{"compound": "Ca2Ge7O16", "space_group": "P-4b2", "method": "r²SCANh", "remark": "without LO-TO splitting", "maximum zone-center phonon frequency (no LO-TO splitting) [1/cm]": 893}
{"compound": "KMgBO3", "space_group": "P2_13", "method": "r²SCANh", "remark": "without LO-TO splitting", "maximum zone-center phonon frequency (no LO-TO splitting) [1/cm]": 1353}
{"compound": "CsHg2Cl5", "space_group": "P2_1/m", "method": "r²SCAN+rVV10", "remark": "without LO-TO splitting", "maximum zone-center phonon frequency (no LO-TO splitting) [1/cm]": 346}
{"compound": "cubic perovskite BZO", "method": "r2SCAN", "remark": "without LO-TO splitting", "maximum zone-center phonon frequency (no LO-TO splitting) [1/cm]": 495, "measured": "highest zone-centre phonon 516 cm⁻¹ (cubic perovskite, single crystal, infrared reflectivity with Kramers-Kronig analysis)"}
{"compound": "β-bismuth orthoniobate", "method": "r2SCAN", "remark": "without LO-TO splitting", "maximum zone-center phonon frequency (no LO-TO splitting) [1/cm]": 885, "measured": "highest zone-centre phonon 900 cm⁻¹ (powder, Raman scattering at room temperature)"}
{"compound": "InAl3Sb4", "space_group": "P-43m", "method": "HSEsol", "remark": "without LO-TO splitting", "maximum zone-center phonon frequency (no LO-TO splitting) [1/cm]": 333}
{"compound": "BaLu2Te4", "space_group": "Pnma", "method": "r2SCAN", "remark": "without LO-TO splitting", "maximum zone-center phonon frequency (no LO-TO splitting) [1/cm]": 159}
{"compound": "Na4Mn3Sb2O10", "space_group": "P-1", "method": "r²SCAN+U", "remark": "without LO-TO splitting", "maximum zone-center phonon frequency (no LO-TO splitting) [1/cm]": 636}
{"compound": "Gd2W3O12", "space_group": "Pbcn", "method": "r²SCAN+U", "remark": "without LO-TO splitting", "maximum zone-center phonon frequency (no LO-TO splitting) [1/cm]": 1013}
{"compound": "barium trimolybdate", "space_group": "P2_1/c", "method": "r²SCAN+U", "remark": "without LO-TO splitting", "maximum zone-center phonon frequency (no LO-TO splitting) [1/cm]": 1001}
{"compound": "Y3WO7", "space_group": "Cmcm", "method": "r²SCAN+U+rVV10", "remark": "without LO-TO splitting", "maximum zone-center phonon frequency (no LO-TO splitting) [1/cm]": 841}
{"compound": "delafossite LuAgO2", "space_group": "R-3m", "method": "r²SCANh", "remark": "without LO-TO splitting", "maximum zone-center phonon frequency (no LO-TO splitting) [1/cm]": 630}